Computed values

When Ir2TaMg (P4/mmm, No. 123) is calculated with DFT (PBEsol), the cell volume per atom is 15.4 Å^3/atom.
We ran HSE06+D3(BJ) on Zr2PtS3Se3 (P3m1, No. 156) and found that its cell volume per atom is 21.2 Å^3/atom.
We ran B3PW91 on Na4BaBi2 (R-3m) and found that its cell volume per atom is 33.6 Å^3/atom.
We ran rVV10 on SnIn2Si3O11 (P1, No. 1) and found that its cell volume per atom is 14.5 Å^3/atom.
We ran r2SCANh on Zn5Mg2STe6 (R3m, No. 160) and found that its cell volume per atom is 28.5 Å^3/atom.
We ran SOGGA on SnTiSe4 (P2221, No. 17) and found that its cell volume per atom is 27.2 Å^3/atom.
We ran vdW-DF on BaZnCuSi (R3m) and found that its cell volume per atom is 24.0 Å^3/atom.
We ran HSE06+D3 on hexagonal GaTe (P63/mmc) (-1.2% uniaxial strain along [1-100]) and found that its cell volume per atom is 30.8 Å^3/atom. In experiments on unstrained GaTe (C2/m), the volume is 29.94 Å³/atom (diffraction).
When PdMoTa2 (Fm-3m, No. 225) is calculated with MS2, the cell volume per atom is 16.3 Å^3/atom.
We ran vdW-DF3-opt2 on In2Sc3YN6 (P2/m, No. 10) and found that its cell volume per atom is 12.4 Å^3/atom.
We ran rMS-RPBEl on In3Ti4 (P6/mmm, No. 191) and found that its cell volume per atom is 19.2 Å^3/atom.
We ran HSE06 hybrid DFT on Zn3BeTe4 (P-43m, No. 215) and found that its cell volume per atom is 27.2 Å^3/atom.
We ran r2SCAN meta-GGA on CdHgS2 (I-42d) (+1% biaxial strain in the (100) plane) and found that its cell volume per atom is 25.8 Å^3/atom.
We ran SG4 on WRu3O8 (Immm, No. 71) and found that its cell volume per atom is 10.6 Å^3/atom.
We ran HSE06 hybrid DFT on TiPSe (Immm, No. 71) and found that its cell volume per atom is 16.2 Å^3/atom.
When MnInAl (Pmmm) is calculated with r2SCAN meta-GGA, the cell volume per atom is 19.6 Å^3/atom.